Computed values

Crystal, Symmetry, Case, Functional, Remark, Result, expt.
Ga₂TeSe₄, I4/m, -, HSE06, -, "calculated direct gap Eg,dir 2.543 eV; harmonic mean of the directional hole effective masses 1.123 m₀", -
Hf₃Zr₃Ge₂Si, P6̄2m, -, BEEF-vdW, -, average DOS within approximately ±0.2 eV of the Fermi level 0.524 states/eV per atom, -
EuCo₄As₃, P4/mmm, lattice parameters set to EuCo₄P₃ values, PBEsol+SOC, -, magnetic moment 0.87 μB/atom, -
ZrTaSi, P-62m, -, PBEsol, without LO-TO splitting, highest-frequency Γ mode without LO–TO splitting 449 cm⁻¹, -
CaCu₂SiSe₃Te, Cm, Cm atomic arrangement with 44% mixed pairs, PBEsol, -, D_calc 4.954 g/cm³; mean NN distance 2.406 Å; lattice constant a 10.08 Å; unit-cell edge length b 8.950 Å; length of lattice vector c 8.323 Å; conventional unit-cell parameter β 92.09 °, -
Ga₈P₄As₃Sb, P3m1, -1% [112̄0] uniaxial strain, PET-OMAD-S (machine-learned potential), -, strain energy 0.694 meV per atom; uniaxial stress (tension positive) -1.005 GPa, -
MgTiBr₆, R3̄, -, HSE06, -, "calculated direct gap Eg,dir 2.366 eV; harmonic mean of the directional hole effective masses 0.637 m₀; Voigt–Reuss–Hill shear modulus 16.98 GPa; modulus of elasticity (Hill average) 40.59 GPa; elastic constant C11 38.87 GPa; elastic constant C12 5.95 GPa", -
Eu₂CuAu₃Ge₄, C222, -, PET-OMat-S (machine-learned potential), -, cell volume per atom 20.6 Å³ per atom, -
C₁₀H₆Te₂, P1̄, (001) in-plane biaxial strain of -2.4%, rVV10, -, cell volume per atom 12.1 Å³ per atom, "unstrained C10H6Te2 (P-1): volume = 13.11 Å³/atom (298 K, diffraction)"
β-silver gallate, -, -, PBEsol, -, reflectivity R(λ = 589 nm) 15.64 %; real refractive index (589 nm) 2.224; k at 589 nm 0.388; real refractive index (193 nm) 1.909; k at 193 nm 0.732, -
UNiGa5, P4/mmm, -, r²SCAN, not the ground state; doubtful, cell volume per atom 17.4 Å³ per atom, volume = 17.32 Å³/atom (diffraction)
ScPb₂TaO₆, P2₁/c, -, r²SCAN, doubtful, harmonic mean of the directional hole effective masses 0.722 m₀, -
VCrGaC, P6₃mc, -, HSE06, -, average DOS within approximately ±0.4 eV of the Fermi level 0.415 states/eV per atom, -
Co2Ru4Ni6Cu3, C2/m, -1.5% uniaxial strain along [010], HSE12, -, calculated band gap 0.00 eV, -
HfCoGa₂, Cmcm, -, LDA, doubtful: it includes the strain energy of another functional's geometry, formation energy from the elements -0.58 eV per atom, -
Mg4Nb2O9, P321, P321 order with 8% unlike pairs, r²SCAN, -, cell volume per atom 10.8 Å³ per atom, Mg4Nb2O9 (P-3c1): volume = 10.79 Å³/atom (diffraction)
Ba3SrCu2O6, C2, -, r²SCAN, -, lattice constant a 5.557 Å; unit-cell edge length b 12.89 Å; length of lattice vector c 5.550 Å; D_calc 6.065 g/cm³; mean NN distance 2.156 Å; conventional unit-cell parameter β 95.73 °, -
Ca4RuO6, R-3c, -2.4% uniaxial strain along [0001], PBEsol, -, magnetic moment 0.18 μB/atom, -
cubic zinc dioxide, -, +3% [111] uniaxial strain, HSE06, -, "calculated direct gap Eg,dir 4.504 eV; strain energy 5.145 meV per atom; uniaxial stress (tension positive) 6.039 GPa", -
Mo₅Sn, Cmmm, -, AM05, doubtful: it includes the strain energy of another functional's geometry, formation energy from the elements 0.16 eV per atom, -
VNi₆Si, P4/mmm, -, optB88-vdW, doubtful: it includes the strain energy of another functional's geometry, formation energy from the elements -0.31 eV per atom, -
InBr3, -, sheet, r²SCAN, doubtful, harmonic mean of the directional hole effective masses 1.020 m₀, -
C₄Cl₃CoO₄Ge, R3, at 1 GPa, r²SCAN+rVV10, -, effective mass of electrons 2.05 m₀, -
C₆H₂₈N₆S₆Si₂, P1̄, -, r²SCAN, -, Voigt–Reuss–Hill shear modulus 7.09 GPa; modulus of elasticity (Hill average) 18.73 GPa; Poisson's ratio (Voigt–Reuss–Hill average) 0.321; longitudinal sound velocity vl (polycrystalline) 4.321 km/s; polycrystalline transverse sound velocity 2.221 km/s, -
ScTaPt₄Ga₂, P6̄m2, lattice parameters set to ScTaNi₄Ga₂ values, r²SCAN, -, mean NN distance 2.470 Å; avg. NN distance at the Pt site (11 neighbors) 2.595 Å, -
Hf2TiVO8, Pmm2, at 4.5 GPa, SCAN, -, average DOS within approximately ±0.4 eV of the Fermi level 0.121 states/eV per atom; spin polarization near EF 98.68 %; highest spin magnetic moment among all atomic sites 1.015 μ_B, -
LaPtPd₂Ga₂, Cmmm, (010) in-plane biaxial strain of -3.6%, r²SCAN, -, lattice strain Δd/d0 of the (010) planes 3.391 %, -
YScAu2Cd2, P4/mmm, +3% biaxial strain in the (110) plane, r²SCAN, -, cell volume per atom 21.8 Å³ per atom, -
K2CaMnV2O8, P-3m1, -, HSE06, -, magnetic moment 0.36 μB/atom, -
FePd₂Se₂, Ibam, -2.4% [010] uniaxial strain, PBEsol, -, average DOS within approximately ±0.2 eV of the Fermi level 0.513 states/eV per atom; highest spin magnetic moment among all atomic sites 0.000 μ_B; strain energy 4.597 meV per atom; uniaxial stress (tension positive) -4.269 GPa, -
elemental chlorine, Cmce, -, RS-DDH, -, calculated band gap 6.03 eV, -
LiLu₂NbO₆, P2₁/c, (010) in-plane biaxial strain of -1.6%, SevenNet-l3i5 (machine-learned potential), -, strain energy 2.851 meV per atom; avg. in-plane stress (+ = tension) -2.370 GPa, -